First-principles data

When substitutional lead on the barium site in rhombohedral barium osmium fluoride (BaOsF6) in R-3m, rhombohedral (1 out of 4) is calculated with DFT (r2SCAN), the lattice constant a is 7.489 Å, the lattice constant c is 7.169 Å, the average of the 12 shortest interatomic distances from the doping site is 2.771 Å and the relative variation of the volume per atom is -1.801 %. When L10 FePt in P4/mmm, tetragonal is calculated with DFT (r2SCAN), the lattice constant a is 2.736 Å and the lattice constant c is 3.718 Å. Experimentally, it has a = 2.722, c = 3.7 Å (diffraction). We ran DFT (r2SCAN) on Ti3Rh2Pd in P4/mmm and found that its lattice constant a is 2.935 Å, its lattice constant c is 10.44 Å, its calculated density is 8.412 g/cc, its mean NN distance is 2.687 Å and its minimum distance between any two atoms is 2.640 Å. We ran DFT (r2SCAN) on substitutional tin on the vanadium site in cubic cesium vanadium chloride (CsVCl6) in F-43m, cubic (1 out of 4) and found that its lattice constant a is 10.20 Å, its average of the 6 shortest interatomic distances from the doping site is 2.449 Å and its relative variation of the volume per atom is 0.477 %. When substitutional chlorine on the oxygen site (site 2 of 2) in tetragonal barium tin oxide (BaSnO3) in I4/mcm, tetragonal (1 out of 18) is calculated with DFT (PBEsol), the lattice constant a is 5.963 Å, the lattice constant c is 8.357 Å, the average of the 2 shortest interatomic distances from the doping site is 2.442 Å and the relative variation of the volume per atom is 5.791 %. We ran DFT (r2SCAN) on Pd3In4 in C2/m (remark: doubtful: two programs disagree under PBEsol) and found that its lattice constant a is 7.159 Å. We ran DFT (r2SCAN) on substitutional sulfur on the selenium site (site 2 of 3) in a sheet of Mo2Se3Te (1 out of 18) and found that its lattice constant a is 3.372 Å, its cell parameter along the b axis is 5.828 Å, its separation of the outermost nuclei along the surface normal is 3.588 Å, its average of the 3 shortest interatomic distances from the doping site is 2.403 Å and its areal strain based on area per atom is -0.404 %. We ran DFT (r2SCAN) on CrSnO2 in R-3m and found that its lattice constant a is 3.058 Å and its lattice constant c is 19.64 Å. When monoclinic intermetallic Ru5Al6 in C2/m, monoclinic is calculated with DFT (r2SCAN), the lattice constant a is 7.324 Å, the cell parameter along the b axis is 12.47 Å and the lattice constant c is 4.177 Å. We ran DFT (r2SCAN) on Ga substituting for Ti in Rb2Cu2TiS4 in P42/mcm (1 in 4) and found that its lattice constant a is 5.630 Å, its lattice constant c is 13.15 Å, its average of the 4 shortest interatomic distances from the doping site is 2.278 Å and its relative variation of the volume per atom is 0.365 %. We ran DFT (r2SCAN) on substitutional tin on the antimony site in monoclinic InGa3N2Sb2 in C2, monoclinic (x_Sn = 12.5%) and found that its lattice constant a is 11.62 Å, its cell parameter along the b axis is 5.390 Å, its lattice constant c is 5.557 Å, its average of the 4 shortest interatomic distances from the doping site is 2.672 Å and its relative variation of the volume per atom is 0.214 %. We ran DFT (r2SCAN) on substitutional hafnium on the calcium site in monoclinic calcium lanthanum nitride (CaLaN4) in C2, monoclinic (1 out of 4) and found that its lattice constant a is 6.444 Å, its cell parameter along the b axis is 4.204 Å, its lattice constant c is 6.296 Å, its average of the 10 shortest interatomic distances from the doping site is 2.616 Å and its relative variation of the volume per atom is -0.474 %. When substitutional nitrogen on the silicon site in cubic barium silicide (BaSi2) in P4_332, cubic (1 out of 32) is calculated with DFT (r2SCAN), the lattice constant a is 6.702 Å, the average of the 3 shortest interatomic distances from the doping site is 2.001 Å and the relative variation of the volume per atom is -1.569 %. When substitutional phosphorus on the sulfur site in triclinic potassium magnesium copper sulfide (KMgCuS2) in P-1, triclinic (1 out of 12) is calculated with hybrid DFT (HSE06), the lattice constant a is 7.115 Å, the cell parameter along the b axis is 5.498 Å, the lattice constant c is 6.447 Å, the average distance from the dopant atom to the nearest neighboring atom is 2.197 Å and the relative variation of the volume per atom is -0.138 %. We ran DFT (r2SCAN) on rhombohedral intermetallic Hf2Cr3Mn in R-3m, rhombohedral and found that its lattice constant a is 4.961 Å and its lattice constant c is 12.16 Å. When monoclinic intermetallic Y3Ni8Ag in Cm, monoclinic is calculated with DFT (r2SCAN), the lattice constant a is 8.592 Å, the cell parameter along the b axis is 4.961 Å and the lattice constant c is 8.634 Å. When substitutional palladium on the cobalt site in hexagonal intermetallic SrCo2Ga9 in P6/mmm, hexagonal (1 out of 4) is calculated with DFT (r2SCAN), the lattice constant a is 7.890 Å, the lattice constant c is 3.909 Å, the average of the 3 shortest interatomic distances from the doping site is 2.346 Å and the relative variation of the volume per atom is 2.804 %. We ran DFT (r2SCAN) on substitutional arsenic on the cobalt site in tetragonal cobalt hafnium silicide (Co2HfSi2) in I4/mmm, tetragonal (1 out of 10) and found that its lattice constant a is 3.702 Å, its lattice constant c is 9.718 Å, its average of the 4 shortest interatomic distances from the doping site is 2.411 Å and its relative variation of the volume per atom is 1.942 %. When rhombohedral intermetallic Fe3Ir in R-3m, rhombohedral is calculated with DFT (PBEsol), the lattice constant a is 8.151 Å, the lattice constant c is 2.566 Å, the calculated density is 12.14 g/cc, the mean NN distance is 2.504 Å and the minimum distance between any two atoms is 2.504 Å. We ran DFT (r2SCAN) on Si substituting for Al (site 1 of 6) in In2Al6As7Sb in P3m1 (1 in 18) and found that its lattice constant a is 4.118 Å, its lattice constant c is 27.14 Å, its average of the 4 shortest interatomic distances from the doping site is 2.475 Å and its relative variation of the volume per atom is -0.132 %. We ran r2SCAN+D3(BJ) on monoclinic TiMo3S6Se2 in Pm, monoclinic and found that its lattice constant a is 5.622 Å, its cell parameter along the b axis is 3.229 Å and its lattice constant c is 12.39 Å. We ran DFT (PBEsol) on tetragonal intermetallic YV4Fe8 in I4/mmm, tetragonal and found that its lattice constant a is 8.294 Å and its lattice constant c is 4.649 Å. When YV4Fe8 (I4/mmm) is measured, a = 8.529, c = 4.796 Å (ThMn12 type). We ran DFT (r2SCAN) on substitutional indium on the tin site (site 1 of 2) in tetragonal barium tin oxide (Ba4Sn3O10) in I4/mmm, tetragonal (1 out of 6) and found that its lattice constant a is 4.164 Å, its lattice constant c is 29.95 Å, its average of the 6 shortest interatomic distances from the doping site is 2.140 Å and its relative variation of the volume per atom is 1.429 %. When rhombohedral calcium scandium molybdenum oxide (CaSc2MoO6) in R3, rhombohedral is calculated with DFT (r2SCAN) (remark: doubtful: the cell's symmetry or starting geometry may have kept it from a lower structure), the lattice constant a is 5.414 Å and the lattice constant c is 14.42 Å.